crystal  space group  case  theory  result  measured
WMoGe$_2$Si$_2$  P4mm  vanadium at the tungsten position, substitution level 1/4  PBE  DOS near E$_F$ (about ±0.4 eV) 0.228 states/eV per atom  -
trigonal K$_3$NaSe$_2$O$_8$  -  -  r²SCAN  unit-cell edge length a 5.840 angstrom; lattice parameter c 7.478 angstrom  a = 5.906, c = 7.552 Å (diffraction)
Ta2NbW3C5  P1  -  PBEsol  ΔE$_f$ -0.31 eV/atom  -
Ni$_3$PSn$_2$Cl  R3m  neutral chlorine vacancy (VCl), 28-atom supercell, elemental reference states  PET-OMat-S (machine-learned potential)  formation energy E$_f$ 1.26 eV  -
LiBiSeTe (100) surface  Pmn2$_1$  6.7 Å thick layer  HSE06@PBE  E$_{vac}$ − E$_{CBM}$ 4.11 eV  -
Cd3Se2Te  P63mc  -  r²SCAN  calculated electronic band gap 0.60 eV  -
SrEuMg$_4$Sb$_4$  P2/m  germanium at the antimony position (GeSb) (site 1 of 2), dopant: Ge, 12.5%  PBEsol  unit-cell edge length a 7.567 angstrom; cell length b 4.646 angstrom; lattice parameter c 8.061 angstrom; avg. dopant–NN distance (4 neighbors) 2.711 angstrom; ΔV$_{atom}$/V$_{atom}$ -2.322 %  -
TaVH  Cm  (010) surface, 8.1 Å film  PBE  DOS near E$_F$ (about ±0.2 eV) 0.852 states/eV per atom  -